Calculated properties

Q: What does rev-vdW-DF2 give for AlB4P3Sb2 (R3m, No. 160)?
A: The computed bandgap energy is 0.32 eV.

Task: estimate the PBEsol result for YCo2BGe(100) (I4mm, No. 107) (3.7 Å film).
Answer: computed bandgap energy 0.00 eV

Task: estimate the r2SCAN+rVV10 result for an ultrathin sheet of MnSnSe4 (C2/m, No. 12) (2 layers).
Answer: computed bandgap energy 0.00 eV

Task: estimate the HSE12 result for a sheet of BiSF (P3m1) (3 layers).
Answer: computed bandgap energy 1.03 eV

Task: estimate the r2SCAN+D3(BJ) result for an ultrathin sheet of MgSnSi2O6 (R3, No. 146) (3 layers).
Answer: computed bandgap energy 2.07 eV

Q: What does HSE06 give for Rb2AgCl7(010) (C2/m, No. 12) (6.9 Å film)?
A: The computed bandgap energy is 1.96 eV.

Task: estimate the HSE06 result for Ti3Sn5O16 (C2, No. 5).
Answer: computed bandgap energy 4.65 eV

Q: What does r2SCAN give for Au3Ag4 (Immm, No. 71)?
A: The computed bandgap energy is 0.00 eV.

Task: estimate the rev-vdW-DF2 result for an ultrathin sheet of platinum ditelluride (PtTe2) (P6_3mc, No. 186) (2 layers).
Answer: computed bandgap energy 0.00 eV
Experimentally, PtTe2 (layered 1T, P-3m1) has a band gap of 0.5 eV (monolayer, scanning tunneling spectroscopy).

Task: estimate the HSE06 result for Ti3InAl2(110) (P4/mmm, No. 123) (4.0 Å film).
Answer: computed bandgap energy 0.00 eV

Task: estimate the HSE06 result for the (110) surface of YHf2Rh3 (P4/mmm) (9.1 Å film).
Answer: computed bandgap energy 0.00 eV

Q: What does HSE06 give for Sr4Ti4O11 (Pmm2, No. 25)?
A: The computed bandgap energy is 0.00 eV.

Q: What does HSE06 give for the (100) surface of Rb2AgBiCl6 (I4/m) (14.6 Å film)?
A: The computed bandgap energy is 3.29 eV.

Task: estimate the PBEsol result for a slab cut parallel to the (110) plane of ScHfZn2 (about 9 Å thick, with Ag for the outermost Hf).
Answer: computed bandgap energy 0.00 eV

Q: What does HSE06 give for IrRh3P8 (P1, No. 1)?
A: The computed bandgap energy is 1.00 eV.

Q: What does HSE06 give for Ta3Ru4Al(11-20) (R-3m, No. 166) (10.9 Å film)?
A: The computed bandgap energy is 0.00 eV.

Q: What does PBEsol give for a slab cut parallel to the (100) plane of FePtNi (about 8 Å thick (on the ordered crystal's own axes), with Mn for the outermost Fe)?
A: The computed bandgap energy is 0.00 eV.

Task: estimate the OFR2 result for NaSO2Br (P2_1/m, No. 11).
Answer: computed bandgap energy 1.77 eV

Q: What does r2SCAN+D3(BJ)-ATM give for GaAl2P3(10-10) (P31m, No. 157) (5.8 Å film)?
A: The computed bandgap energy is 1.56 eV.

Task: estimate the r2SCAN+SOC result for SrCuP(11-20) (P-6m2, No. 187) (6.1 Å film).
Answer: computed bandgap energy 0.51 eV

Task: estimate the PBEsol result for Y2Al3Si2(100) (C2/m, No. 12) (9.9 Å film).
Answer: computed bandgap energy 0.00 eV

Task: estimate the HSE06 result for RbKC2O2 (Cmcm).
Answer: computed bandgap energy 3.41 eV

Task: estimate the HSE06+D3(BJ) result for UNI (P4/nmm, No. 129) (remark: doubtful).
Answer: computed bandgap energy 1.01 eV

Task: estimate the HSE06 result for BaMo2F8(010) (Immm, No. 71) (12.5 Å film) (remark: not the ground state).
Answer: computed bandgap energy 3.34 eV

Task: estimate the PBEsol result for Au8Ag(110) (I4/mmm, No. 139) (6.1 Å film).
Answer: computed bandgap energy 0.00 eV

Task: estimate the HSE12s result for MgAgP(110) (F-43m, No. 216) (6.4 Å film).
Answer: computed bandgap energy 0.61 eV

Task: estimate the PBEsol result for Tl4ZrTe4 (C2/m, No. 12).
Answer: computed bandgap energy 0.22 eV

Q: What does GW (G0W0 from r2SCAN) give for aluminium telluride (Al2Te3) (I4_1md, No. 109)?
A: The computed bandgap energy is 2.87 eV.
Experiment gives Al2Te3 (phase not stated) a band gap of 2.5 eV.

Task: estimate the HSE06 result for V4MoPt5 (P4/mmm, No. 123).
Answer: computed bandgap energy 0.00 eV

Task: estimate the HSE06+D3(BJ) result for an ultrathin sheet of NbMo2Se4Te2 (Cm, No. 8) (2 layers).
Answer: computed bandgap energy 0.00 eV

Task: estimate the HISS result for Heusler HfPd2Sn(110) (Fm-3m, No. 225) (6.9 Å film).
Answer: computed bandgap energy 0.00 eV

Task: estimate the r2SCAN result for BiTeS2O (P4/nmm).
Answer: computed bandgap energy 0.00 eV